First-principles data

Ir<sub>4</sub>MgZnTi<sub>2</sub> (I4/mmm) / PET-MAD-S 1.6 (machine-learned potential) (remark: without LO-TO splitting) / highest phonon wavenumber at q = 0 (without LO–TO splitting): 354 cm-1
SrNbB4 (P6/mmm) / r²SCAN (remark: without LO-TO splitting) / highest phonon wavenumber at q = 0 (without LO–TO splitting): 754 cm-1
Ca<sub>4</sub>SbSe<sub>2</sub>Cl (I4/mmm) / MACE-MPA-0 (machine-learned potential) (remark: without LO-TO splitting) / highest phonon wavenumber at q = 0 (without LO–TO splitting): 216 cm-1
Sn<sub>3</sub>SeTe<sub>2</sub> (I4/mmm) / PBEsol (remark: without LO-TO splitting) / highest phonon wavenumber at q = 0 (without LO–TO splitting): 105 cm-1
ScAgSi<sub>2</sub> (P4/nmm) / PBEsol (remark: without LO-TO splitting) / highest phonon wavenumber at q = 0 (without LO–TO splitting): 322 cm-1
Fe<sub>8</sub>Co<sub>4</sub>PbGe<sub>3</sub> (P-43m) / SevenNet-l3i5 (machine-learned potential) (remark: without LO-TO splitting) / highest phonon wavenumber at q = 0 (without LO–TO splitting): 264 cm-1
Zr<sub>3</sub>PtNiAgAl<sub>3</sub> (P-6) / MACE-MPA-0 (machine-learned potential) (remark: without LO-TO splitting) / highest phonon wavenumber at q = 0 (without LO–TO splitting): 308 cm-1
CoAgSn<sub>6</sub> (R-3) / HSE06 (remark: without LO-TO splitting) / highest phonon wavenumber at q = 0 (without LO–TO splitting): 262 cm-1
Mn<sub>2</sub>CoNi<sub>4</sub> (Imm2) / MACE-MPA-0 (machine-learned potential) (remark: without LO-TO splitting) / highest phonon wavenumber at q = 0 (without LO–TO splitting): 235 cm-1
Mn<sub>2</sub>Al<sub>3</sub>Ga<sub>3</sub> (P2/m) / PET-OMat-S (machine-learned potential) (remark: without LO-TO splitting) / highest phonon wavenumber at q = 0 (without LO–TO splitting): 386 cm-1
Mn<sub>5</sub>FeCo<sub>6</sub> (Cmmm) / MEAM (force field) (remark: without LO-TO splitting) / highest phonon wavenumber at q = 0 (without LO–TO splitting): 286 cm-1
MgCd2Zn3Te6 (Cm) / PET-OMat-S (machine-learned potential) (remark: without LO-TO splitting) / highest phonon wavenumber at q = 0 (without LO–TO splitting): 257 cm-1
B1 InN / PBEsol (remark: without LO-TO splitting) / highest phonon wavenumber at q = 0 (without LO–TO splitting): 278 cm-1 [expt.: InN (F-43m): highest zone-centre phonon = 457 cm⁻¹ (film, Raman scattering)]
CaNiSn (P4/nmm) / PBEsol (remark: without LO-TO splitting) / highest phonon wavenumber at q = 0 (without LO–TO splitting): 205 cm-1
RuCu<sub>2</sub> (Cmcm) / MACE-MPA-0 (machine-learned potential) (remark: without LO-TO splitting) / highest phonon wavenumber at q = 0 (without LO–TO splitting): 217 cm-1
MgIn<sub>2</sub>Te<sub>4</sub> (Ama2) / MACE-MPA-0 (machine-learned potential) (remark: without LO-TO splitting) / highest phonon wavenumber at q = 0 (without LO–TO splitting): 250 cm-1
C40 CrSi<sub>2</sub> (P6<sub>2</sub>22), +1% axial strain along [0001] at fixed cross-section / r²SCAN (remark: without LO-TO splitting) / highest phonon wavenumber at q = 0 (without LO–TO splitting): 481 cm-1 [expt.: unstrained CrSi2 (P6422): highest zone-centre phonon = 456 cm⁻¹ (single crystal, 295 K, circularly polarised Raman)]
NbMn<sub>2</sub>Te<sub>6</sub> (C2/m) / r²SCAN+rVV10 (remark: doubtful: it relaxed to a cell whose proportions differ from the given one's by over 8%; without LO-TO splitting) / highest phonon wavenumber at q = 0 (without LO–TO splitting): 227 cm-1
Nb<sub>5</sub>Pb (Cmmm) / HSE06 (remark: without LO-TO splitting) / highest phonon wavenumber at q = 0 (without LO–TO splitting): 236 cm-1
NbS<sub>2</sub>, freestanding sheet / WC (remark: without LO-TO splitting) / highest phonon wavenumber at q = 0 (without LO–TO splitting): 401 cm-1
Al<sub>4</sub>PBiSb<sub>2</sub> (I-42m) / MACE-MPA-0 (machine-learned potential) (remark: without LO-TO splitting) / highest phonon wavenumber at q = 0 (without LO–TO splitting): 336 cm-1
Ta2IrO6 (P-3m1) / HSE06 (remark: without LO-TO splitting) / highest phonon wavenumber at q = 0 (without LO–TO splitting): 720 cm-1
CdBr<sub>2</sub>, freestanding sheet, uniaxial strain ε<sub>yy</sub> = -1%, y in-plane and ⊥ shortest lattice vector / PBEsol (remark: without LO-TO splitting) / highest phonon wavenumber at q = 0 (without LO–TO splitting): 181 cm-1
SrGa2PtO6 (R-3) / MACE-MPA-0 (machine-learned potential) (remark: without LO-TO splitting) / highest phonon wavenumber at q = 0 (without LO–TO splitting): 558 cm-1
PtGeO (Pca21) / PBEsol (remark: without LO-TO splitting) / highest phonon wavenumber at q = 0 (without LO–TO splitting): 550 cm-1
Hf2PdAs4 (P-4m2) / PET-MAD-S 1.6 (machine-learned potential) (remark: without LO-TO splitting) / highest phonon wavenumber at q = 0 (without LO–TO splitting): 231 cm-1
ZrAl<sub>2</sub> (P6<sub>2</sub>22) / PET-OMat-S (machine-learned potential) (remark: without LO-TO splitting) / highest phonon wavenumber at q = 0 (without LO–TO splitting): 291 cm-1
K<sub>2</sub>TeO<sub>4</sub> (I4/mmm) / r²SCAN (remark: without LO-TO splitting) / highest phonon wavenumber at q = 0 (without LO–TO splitting): 738 cm-1
Pd8Ga2Bi (C2/m) / SevenNet-0 (machine-learned potential) (remark: without LO-TO splitting) / highest phonon wavenumber at q = 0 (without LO–TO splitting): 205 cm-1
La4IrO7 (C2/m) / SevenNet-0 (machine-learned potential) (remark: without LO-TO splitting) / highest phonon wavenumber at q = 0 (without LO–TO splitting): 569 cm-1
BaSc<sub>4</sub>Ga<sub>5</sub> (P4/mmm) / PET-OMAD-S (machine-learned potential) (remark: without LO-TO splitting) / highest phonon wavenumber at q = 0 (without LO–TO splitting): 233 cm-1
Ir5Ag (P4/mmm) / MACE-MPA-0 (machine-learned potential) (remark: without LO-TO splitting) / highest phonon wavenumber at q = 0 (without LO–TO splitting): 165 cm-1